| compound | space group | system | theory | remark | result | experimental value |
|---|---|---|---|---|---|---|
| TeO2H2 | P4/mmm | - | r2SCAN+D3(BJ) | doubtful: two programs disagree under rev-vdW-DF2 | c-axis length 6.738 Å | - |
| MoNiCuAl | P4mm | -1% equibiaxial strain in (100) | DFT-PBEsol | - | c-axis length 6.809 Å; crystallographic density Dx 8.148 g/cc; mean nearest-neighbor separation 2.503 Å; distance from aluminum to the closest atom in its first coordination shell 2.436 Å; first-shell Al bond distance (max.) 2.737 Å; lattice strain Δd/d0 of the (100) planes 1.081 % | - |
| BaPbAl4S8 | P422 | +1.5% biaxial strain in the (100) plane | DFT-HSE06 | - | c-axis length 5.997 Å; crystallographic density Dx 3.373 g/cc; mean nearest-neighbor separation 2.394 Å; distance from aluminum to the closest atom in its first coordination shell 2.254 Å; first-shell Al bond distance (max.) 2.280 Å; lattice strain Δd/d0 of the (100) planes -0.997 % | - |
| Li2MnSnSe4 | I-4 | +1.5% equibiaxial strain in (110) | DFT-r2SCAN | - | c-axis length 11.69 Å; crystallographic density Dx 4.026 g/cc; mean nearest-neighbor separation 2.550 Å; distance from lithium to the closest atom in its first coordination shell 2.551 Å; first-shell Li bond distance (max.) 2.619 Å; lattice strain Δd/d0 of the (110) planes -1.243 % | unstrained Li2MnSnSe4 (orthorhombic): density = 4.126 g/cm³ (X-ray density) |
| C10H7Sb3 | P-1 | under 1.5 GPa | rVV10 | doubtful | c-axis length 10.55 Å | - |
| NaLaTi2O6 | P4/mmm | -2% equibiaxial strain in (100) | DFT-r2SCAN | - | c-axis length 7.670 Å; crystallographic density Dx 5.157 g/cc; mean nearest-neighbor separation 2.062 Å; distance from lanthanum to the closest atom in its first coordination shell 2.617 Å; first-shell La bond distance (max.) 2.725 Å; lattice strain Δd/d0 of the (100) planes 1.333 % | - |
| Sr3Ag2Zn2P4 | P-3m1 | +2.4% equibiaxial strain in (10-10) | DFT-r2SCAN | - | c-axis length 15.76 Å; crystallographic density Dx 4.800 g/cc; mean nearest-neighbor separation 2.669 Å; distance from silver to the closest atom in its first coordination shell 2.478 Å; first-shell Ag bond distance (max.) 2.497 Å; lattice strain Δd/d0 of the (10-10) planes -1.338 % | - |
| Ti2TaNbCo12 | P4/mmm | +1.6% uniaxial strain along [100] | DFT-r2SCAN | - | c-axis length 3.553 Å; crystallographic density Dx 9.753 g/cc; mean nearest-neighbor separation 2.507 Å; distance from cobalt to the closest atom in its first coordination shell 2.495 Å; first-shell Co bond distance (max.) 2.571 Å; average transverse strain -0.518 % | - |
| Pt3Cu4 | R3m | -1.5% equibiaxial strain in (10-10) | DFT-r2SCAN | - | c-axis length 44.04 Å; crystallographic density Dx 15.10 g/cc; mean nearest-neighbor separation 2.550 Å; distance from platinum to the closest atom in its first coordination shell 2.607 Å; first-shell Pt bond distance (max.) 2.873 Å; lattice strain Δd/d0 of the (10-10) planes 1.325 % | - |
| RbPrS2 | R-3m | +0.75% equibiaxial strain in (0001) | DFT-PBEsol | doubtful: the cell may not be fully relaxed | c-axis length 22.59 Å; crystallographic density Dx 4.235 g/cc; mean nearest-neighbor separation 2.952 Å; distance from praseodymium to the closest atom in its first coordination shell 2.827 Å; first-shell Pr bond distance (max.) 2.827 Å; lattice strain Δd/d0 of the (0001) planes -0.357 % | unstrained RbPrS2 (R-3m): a = 4.221, c = 22.897 Å (293 K, diffraction) |
| Mn3WO6 | R-3 | -0.5% uniaxial strain parallel to [11-20] | DFT-r2SCAN | not the ground state | c-axis length 10.47 Å; crystallographic density Dx 6.236 g/cc; mean nearest-neighbor separation 1.972 Å; distance from oxygen to the closest atom in its first coordination shell 1.932 Å; first-shell O bond distance (max.) 2.345 Å; average transverse strain 0.208 % | unstrained Mn3WO6 (R-3): a = 8.893, c = 10.478 Å (diffraction) |
| SnGe2SiSe8 | P-4 | +0.5% equibiaxial strain in (100) | DFT-HSE06 | - | c-axis length 9.719 Å; crystallographic density Dx 4.339 g/cc; mean nearest-neighbor separation 2.343 Å; distance from germanium to the closest atom in its first coordination shell 2.358 Å; first-shell Ge bond distance (max.) 2.382 Å; lattice strain Δd/d0 of the (100) planes -0.238 % | - |
| ZrS | P4/nmm | +1% uniaxial strain parallel to [100] | DFT-r2SCAN | - | c-axis length 5.555 Å; crystallographic density Dx 5.676 g/cc; mean nearest-neighbor separation 2.625 Å; distance from zirconium to the closest atom in its first coordination shell 2.625 Å; first-shell Zr bond distance (max.) 2.868 Å; average transverse strain -0.402 % | unstrained ZrS (P4/nmm): a = 3.55, c = 6.31 Å (diffraction) |
| 2H-GaS | - | +0.75% uniaxial strain parallel to [11-20] | HSE06+D3 | - | c-axis length 15.80 Å; crystallographic density Dx 3.824 g/cc; mean nearest-neighbor separation 2.327 Å; distance from sulfur to the closest atom in its first coordination shell 2.327 Å; first-shell S bond distance (max.) 2.332 Å; average transverse strain -0.081 % | unstrained GaS (P63/mmc): density = 3.86 g/cm³ (298 K); unstrained GaS (hexagonal, P63/mmc): a = 3.587, c = 15.492 Å |
| TaW7 | P4/mmm | -1% biaxial strain in the (100) plane | DFT-r2SCAN | - | c-axis length 6.310 Å; crystallographic density Dx 19.06 g/cc; mean nearest-neighbor separation 2.728 Å; distance from tantalum to the closest atom in its first coordination shell 2.740 Å; first-shell Ta bond distance (max.) 2.773 Å; lattice strain Δd/d0 of the (100) planes 0.849 % | - |
| MgCdSeTe | R3m | +2% equibiaxial strain in (10-10) | DFT-HSE06 | - | c-axis length 22.19 Å; crystallographic density Dx 4.530 g/cc; mean nearest-neighbor separation 2.695 Å; distance from cadmium to the closest atom in its first coordination shell 2.690 Å; first-shell Cd bond distance (max.) 2.805 Å; lattice strain Δd/d0 of the (10-10) planes -1.859 % | - |